Computed values

Co3NiSi4 [R3] was studied in GGA-PBE, where its mass density equals 6.572 g/cc, its average nearest-neighbor distance equals 2.325 Å, its unit-cell parameter a equals 6.277 Å, its cell parameter along the c axis equals 7.727 Å and its Ni-site bond length averaged over the 13 nearest neighbours equals 2.545 Å.
Within r²SCAN, Cd2 Pb1 S2 Se1 [#156] is found to have an electron band mass of 0.76 mₑ.
Within GGA-PBE, lacunar spinel Mo₄AlS₈ [#216] (+1.5% biaxial strain in the (001) plane, other dimensions held) is found to have a net spin moment of 0.0 Bohr magnetons per atom.
Cr2 Cu1 Ga1 Se6 [#146] (+0.5% uniaxial strain along [0001]) was studied in DFT-LDA, where its density of states within about 0.2 eV of the Fermi energy equals 0.351 states/eV per atom, its near-EF spin polarization equals 49.08 % and its maximum spin magnetic moment on a single atom equals 2.302 Bohr magnetons.
Within PET-OMAD-S (machine-learned potential), ordered Zr₀.₂₅Ti₀.₇₅Si [#25] (remark: without LO-TO splitting) is found to have a highest Γ-point phonon frequency of 392 1/cm.
Within r²SCAN, C3 Sn2 [#160] is found to have a density of states within about 0.2 eV of the Fermi energy of 0.191 states/eV per atom.
Li2YBiS4 [C2/m] was studied in revPBE, where its mh* (harmonic average over directions) equals 0.840 mₑ, its G_VRH equals 25.84 GPa, its aggregate Young's modulus Y (VRH) equals 64.32 GPa, its VRH Poisson's ratio equals 0.244 and its polycrystalline P-wave velocity equals 4.282 km s⁻¹.
Co4 Ge1 Ni1 [#187] was studied in r²SCAN, where its density of states within about 0.2 eV of the Fermi energy equals 0.965 states/eV per atom, its near-EF spin polarization equals -63.07 % and its maximum spin magnetic moment on a single atom equals 1.909 Bohr magnetons.
Be1 Cd2 Se4 Zn1 [#6] (+1.5% biaxial strain in the (100) plane) was studied in PBE+D3, where its electron band mass equals 0.11 mₑ.
Al1 Hf1 N3 Ti3 [#187] (+1% uniaxial strain along [11-20]) was studied in GGA-PBEsol, where its mean transverse strain ε_trans equals -0.219 %.
Within PBE+U, Fe2 O7 Pb2 [#46] is found to have a maximum spin magnetic moment on a single atom of 4.250 Bohr magnetons.
ordered Ta₀.₅Nb₀.₅Co₃ [#123] was studied in PW91, where its density of states within about 0.2 eV of the Fermi energy equals 1.048 states/eV per atom.
C2 Si1 Zr1 [#156] (+1% uniaxial strain along [1-100]) was studied in HSE06@PBE, where its computed direct band gap equals 1.433 eV.
Within MACE-MPA-0 (machine-learned potential), TaNb2N3 [P-3m1] is found to have a cell volume per atom of 11 Å³/atom.
Within PBE+D3(BJ), F4 Pb1 [#139] (at 2 GPa) is found to have a cell volume per atom of 14 Å³/atom. Measurements on F4 Pb1 (I4/mmm) at ambient pressure find a volume of 14.48 Å³/atom (diffraction).
Within AM05, PtO [P42/mmc] (on the lattice of PdO) (remark: without LO-TO splitting) is found to have a highest Γ-point phonon frequency of 634 1/cm. In experiments on unstrained PtO (P42/mmc), the highest zone-centre phonon is 657 cm⁻¹ (B1g, highest of Raman-active modes only, Raman scattering).
Within GGA-PBE, As1 In4 P1 Sb2 [#6] (+1% uniaxial strain along [100]) is found to have a unit-cell parameter a of 6.391 Å, a b of 4.475 Å, a cell parameter along the c axis of 8.986 Å, a mass density of 5.225 g/cc, an average nearest-neighbor distance of 2.684 Å and a d_min(In–first shell) of 2.595 Å.
AlB2-type TiB₂ was studied in r²SCAN, where its formation energy equals -1.1 eV per atom. Experimentally, it has a formation enthalpy of -328 kJ/mol, or -1.13 eV/atom (298 K, calorimetry).
Within DFT-LDA, Co6 Ta1 Ti1 [#123] is found to have a formation energy of -0.4 eV per atom.
Within SevenNet-0 (machine-learned potential), Li2 Nb1 Se6 Ta1 [#146] is found to have a C44 of 6.33 GPa, a VRH Poisson's ratio of 0.245, a polycrystalline P-wave velocity of 2.066 km s⁻¹, a transverse elastic wave velocity in the polycrystal of 1.200 km s⁻¹ and a Debye temperature from elastic wave velocities of 139.4 K.
ordered Hf₀.₂Ti₀.₈N [#87] was studied in PET-OMat-S (machine-learned potential), where its bulk modulus B0 equals 264 GPa.
NbMoReWS8 [Pmm2] (+1% biaxial strain in the (010) plane) was studied in DFT-LDA, where its density of states within about 0.4 eV of the Fermi energy equals 0.346 states/eV per atom, its total energy per atom referenced to zero strain equals 2.465 meV per atom and its mean biaxial stress (tension positive) equals 2.387 GPa.
Within HSE06@PBE, GaAl2As3 [I-4m2] (-1% biaxial strain in the (001) plane) is found to have a computed direct band gap of 1.895 eV.
Within PET-MAD-S 1.6 (machine-learned potential), ordered In₀.₂₅Al₀.₇₅Sb [#38] (on the lattice of GaAl3Sb4) is found to have a lowest ω_opt(Γ) (< 0 if imaginary) of 27.19 1/cm.